ZnCd3O4 in P-43m, neutral V_Zn defect, 32-atom host supercell by DFT (r2SCAN) (remark: doubtful: the moment doesn't fit the electron count, so bands are partly filled on this k-mesh) => total magnetization of the cell 1.774 Bohr magnetons, largest atomic spin magnetic moment 0.201 Bohr magnetons
manganese chromite in F-43m, neutral V_Mn defect (site 2 of 2), 28-atom supercell, referenced to the pure elements by DFT (r2SCAN) => defect formation energy 4.45 eV
HfTiMo2Si4 in C2/m, neutral Ti_Mo defect, 32-atom host supercell by r2SCAN+D3(BJ)-ATM => density of states within about 0.4 eV of the Fermi energy 0.380 states/eV per atom
AlP, (110) film, about 10 Å thick, with N for the outermost P by DFT-PBE => E_vac − E_VBM 4.79 eV
Pt2Pd3, (100) film, about 8 Å thick ({211} on the underlying cubic axes) by DFT-PBEsol => work function φ 5.32 eV
TiRuO4 in P-42_1m, N_O defect (next to 1 Ru and 2 Ti), 12.5% N-doped by AM05 => density of states within about 0.4 eV of the Fermi energy 0.508 states/eV per atom
TiOBr in Pmmn, sheet, 1 layer by r2SCAN+rVV10 => density of states within about 0.2 eV of the Fermi energy 0.521 states/eV per atom
ScAl2Ga3As6 in P31m, Ti substituting for Al, 1 in 6 by revPBE (remark: doubtful: the moment doesn't fit the electron count, so bands are partly filled on this k-mesh) => total magnetization of the cell 0.755 Bohr magnetons, largest atomic spin magnetic moment 0.618 Bohr magnetons
MgCdF4 in Cmmm, neutral Cd vacancy, under +1.5% of biaxial strain in the (010) plane ({110} on the underlying tetragonal axes), 24-atom cell by DFT-PBEsol (remark: doubtful) => total magnetization of the cell 2 Bohr magnetons, largest atomic spin magnetic moment 0.353 Bohr magnetons
marcasite-type RuSb2 in Pnnm, (010) surface, 6.7 Å film by DFT-PBEsol => ⟨d_NN⟩ 2.556 Å, distance between the top and bottom atomic planes of the slab 5.301 Å, separation of the closest pair of atoms 2.522 Å
nickel monosilicide(110) surface in Pmmn, 8.8 Å slab by DFT (LDA) => surface energy 1.27 J m⁻²
NiCdZnSn in P3m1, (11-20) surface, 6.3 Å film by DFT-PBE (remark: doubtful: it includes the strain energy of another functional's geometry) => surface energy 0.71 J m⁻²
ScAg2(001) surface in I4/mmm, 13.5 Å slab by DFT (LDA) => work function φ 4.76 eV
TiCo2NiSi5 in Imm2, neutral V_Si defect (next to 3 Co, 1 Ni and 6 Si), 36-atom host supercell by DFT-PBEsol => average displacement of first-nearest-neighbor atoms away from the defect site -0.015 Å, maximum host-atom displacement 0.166 Å
NbMoS4 in Pmma by rSCAN (remark: doubtful) => density of states within about 0.4 eV of the Fermi energy 0.430 states/eV per atom
Se3S5 in Cm by r2SCAN+D3(BJ) (remark: doubtful: it includes the strain energy of another functional's geometry) => ΔH_f 0.23 eV atom⁻¹
GaAlO3 in R32, neutral Ga-on-Al antisite, 40-atom cell by hybrid DFT (HSE06) => calculated largest energy gap near the Fermi level 5.456 eV, calculated highest occupied to lowest unoccupied eigenvalue gap 5.456 eV [experiment: GaAlO3 (alloy, R-3c): band gap = 6.45 eV (film, XPS energy-loss onset)]
InAl4Sb5 in Cm, Sn substituting for Al (site 3 of 4), 1 in 12 by DFT-PBEsol => lattice constant a 7.725 Å, lattice constant b 4.459 Å, lattice parameter c 18.16 Å, doped-site bond distance d_avg, averaged over the 4 nearest neighbours 2.869 Å, lattice volume change on a per-atom basis 2.145 %
Si4Sn3Ge in P-43m, Sb_Sn defect, 8.33% Sb-doped by DFT-PBEsol => density of states within about 0.4 eV of the Fermi energy 0.236 states/eV per atom
VTiSi2 in Pmmm, neutral Ti vacancy, 32-atom cell, from the pure elements by PET-MAD-S 1.6 (machine-learned potential) => defect formation energy 2.17 eV
alpha-tungsten trioxide in P4/ncc, Mo_W defect, on 1 of 8 sublattice sites by DFT-PBEsol (remark: doubtful: the cells may differ in a second way, such as a distortion that only some of them made, so their differences needn't come from the stated change) => lattice constant a 5.309 Å, lattice parameter c 7.731 Å, doped-site bond distance d_avg, averaged over the 5 nearest neighbours 1.879 Å, lattice volume change on a per-atom basis 0.206 %
Y2H6P3F3 in P321, neutral V_H defect, 42-atom host supercell by DFT-PBEsol => calculated largest energy gap near the Fermi level 1.827 eV, calculated highest occupied to lowest unoccupied eigenvalue gap 0.677 eV
Pb3Sn2S4Se in R3m, (11-20) surface, 6.4 Å film by DFT-PBE => surface energy 0.37 J m⁻²
Ge2PBr, free-standing 2D crystal, biaxially strained in-plane by +2% by HSE06@PBE => calculated largest energy gap near the Fermi level 1.461 eV, calculated highest occupied to lowest unoccupied eigenvalue gap 1.461 eV